{"formula": "YAlO3", "sg": "Pnma", "case": "+1.2% uniaxial strain along [100]", "xc": "r²SCAN+D3(BJ)", "remark": "without LO-TO splitting", "ω_max(Γ) [cm⁻¹]": 740}
{"formula": "ZnHg2MgTe4", "sg": "P3m1, no. 156", "case": "applied [11-20]–[0001] shear of +1.12%", "xc": "GGA-PBEsol", "remark": "without LO-TO splitting", "ω_max(Γ) [cm⁻¹]": 260}
{"formula": "SnCu4SiS6", "sg": "Cm, no. 8", "case": "biaxially strained by -1.2% in the (001) plane", "xc": "PET-OMat-S (machine-learned potential)", "remark": "without LO-TO splitting", "ω_max(Γ) [cm⁻¹]": 509}
{"formula": "Cu2Eu2SiGe", "sg": "P-6m2, no. 187", "case": "at the lattice parameters of Ca2Cu2SiGe", "xc": "HISS", "remark": "doubtful: it relaxed to a cell whose proportions differ from the given one's by over 8%; without LO-TO splitting", "ω_max(Γ) [cm⁻¹]": 315}
{"formula": "TiCo2Nb", "sg": "Fm-3m, no. 225", "xc": "optB88-vdW", "remark": "without LO-TO splitting", "ω_max(Γ) [cm⁻¹]": 239}
{"formula": "CaF2", "sg": "Pnma, no. 62", "experiment": "CaF2 (fluorite, Fm-3m): highest zone-centre phonon = 323 cm⁻¹ (single crystal, 300 K, Raman spectroscopy)", "xc": "GGA-PBEsol", "remark": "without LO-TO splitting", "ω_max(Γ) [cm⁻¹]": 418}
{"formula": "InGa4AsSb4", "sg": "R3m", "xc": "PET-OMat-S (machine-learned potential)", "remark": "without LO-TO splitting", "ω_max(Γ) [cm⁻¹]": 232}
{"formula": "In2Na2OSe3", "sg": "C2, no. 5", "xc": "HISS", "remark": "without LO-TO splitting", "ω_max(Γ) [cm⁻¹]": 564}